Computed values

| formula | space group | system | method | result | experiment |
|---|---|---|---|---|---|
| NaLiC2 | C2/c | +0.75% biaxial strain in the (001) plane | DFT (PBE) | a-axis length 6.489 Å; b-axis length 6.242 Å; cell parameter along the c axis 6.077 Å; mass density 1.475 g/cm³; mean nearest-neighbor separation 1.825 Å; minimum distance from Li to its nearest neighbors 2.210 Å | - |
| SrMgSe$_{2}$ | R$\bar{3}$m | - | DFT (PBEsol) | a-axis length 4.125 Å; cell parameter along the c axis 20.17 Å; mass density 4.524 g/cm³; mean nearest-neighbor separation 2.857 Å; minimum distance from Sr to its nearest neighbors 3.047 Å; distance from strontium to the furthest atom in its first coordination sphere 3.047 Å | - |
| CdSnSi$_{2}$O$_{6}$ | C2/c | +2.4% equibiaxial strain in (001) | DFT (r2SCAN) | a-axis length 10.92 Å; b-axis length 9.409 Å; cell parameter along the c axis 5.396 Å; mass density 4.779 g/cm³; mean nearest-neighbor separation 1.753 Å; minimum distance from Cd to its nearest neighbors 2.240 Å | - |
| Ba$_{2}$Zn$_{3}$As$_{2}$O$_{2}$ | I4/mmm | - | DFT (PBEsol) | a-axis length 4.150 Å; cell parameter along the c axis 19.52 Å; mass density 6.448 g/cm³; mean nearest-neighbor separation 2.431 Å; minimum distance from O to its nearest neighbors 2.075 Å; distance from oxygen to the furthest atom in its first coordination sphere 2.075 Å | a = 4.22 Å |
| AgCuS | Pnma | - | DFT (PBEsol) | a-axis length 7.897 Å; b-axis length 3.952 Å; cell parameter along the c axis 6.533 Å; mass density 6.629 g/cm³; mean nearest-neighbor separation 2.307 Å | AgCuS (stromeyerite, Cmcm): density = 6.26 g/cm³ |
| MnCoF$_{4}$ | Cmm2 | under uniaxial strain of +1.6% in the [010] direction | DFT (PBE) | a-axis length 6.839 Å; b-axis length 6.945 Å; cell parameter along the c axis 3.252 Å; mass density 4.082 g/cm³; mean nearest-neighbor separation 2.066 Å; minimum distance from Mn to its nearest neighbors 2.114 Å | - |
| Ta$_{3}$S$_{2}$ | Aem2 | +3% equibiaxial strain in (100) | DFT (PBE) | a-axis length 7.424 Å; b-axis length 17.91 Å; cell parameter along the c axis 5.817 Å; mass density 10.42 g/cm³; mean nearest-neighbor separation 2.508 Å; minimum distance from S to its nearest neighbors 2.439 Å | Ta3S2 (Aem2): a = 7.478, b = 17.222, c = 5.605 Å (diffraction, on the paper's own axes) |
| TiNiSi$_{2}$ | P4/mmm | under uniaxial strain of +2% in the [001] direction | DFT (PBEsol) | a-axis length 3.751 Å; cell parameter along the c axis 3.564 Å; mass density 5.387 g/cm³; mean nearest-neighbor separation 2.587 Å; minimum distance from Ti to its nearest neighbors 2.587 Å; distance from titanium to the furthest atom in its first coordination sphere 2.653 Å | - |
| ordered Zr$_{0.75}$Ti$_{0.25}$O$_{2}$ | Amm2 | at a pressure of 12 GPa | DFT (r2SCAN) | a-axis length 3.506 Å; b-axis length 6.990 Å; cell parameter along the c axis 10.15 Å; mass density 6.002 g/cm³; mean nearest-neighbor separation 2.005 Å; minimum distance from O to its nearest neighbors 1.940 Å | - |
| RuAl$_{2}$ | I4/mmm | - | DFT (PBEsol) | a-axis length 3.121 Å; cell parameter along the c axis 8.426 Å; mass density 6.272 g/cm³; mean nearest-neighbor separation 2.582 Å | RuAl2 (Fddd): density = 6.206 g/cm³ (X-ray) |
| MgSnO$_{2}$ | P2$_{1}$/m | under uniaxial strain of -1% in the [010] direction | DFT (PBEsol) | a-axis length 4.985 Å; b-axis length 3.473 Å; cell parameter along the c axis 7.477 Å; mass density 4.605 g/cm³; mean nearest-neighbor separation 2.037 Å; minimum distance from Mg to its nearest neighbors 1.995 Å | - |
| Ca$_{2}$Cr$_{2}$GeO$_{7}$ | P$\bar{4}$2$_{1}$m | - | PBE+U | a-axis length 7.828 Å; cell parameter along the c axis 5.483 Å | - |